At the DFT-PBEsol level, Mg2SSe in P3m1 (+2% uniaxial strain along [0001]) shows a mean transverse strain of -0.627 %. When InCu2Lu (Fm-3m) is measured, the volume is 17.24 Å³/atom (diffraction). According to PET-MAD-S 1.6 (machine-learned potential), L21 InCu2Lu has a volume of 17.1 Å³ per atom. At the MACE-MPA-0 (machine-learned potential) level, rhombohedral Ge2SSe in R-3m, rhombohedral shows an elastic constant C44 of 52.41 GPa, a Poisson's ratio (Hill average) of 0.286, a longitudinal speed of sound in a polycrystal of 4.680 km/s, a transverse speed of sound in a polycrystal of 2.564 km/s and an elastic Debye temperature of 306.3 K. According to optB88-vdW, tetragonal NiRh5Ti4 in P4/mmm, tetragonal (remark: doubtful: it includes the strain energy of another functional's geometry) has an energy of formation of -0.67 eV per atom.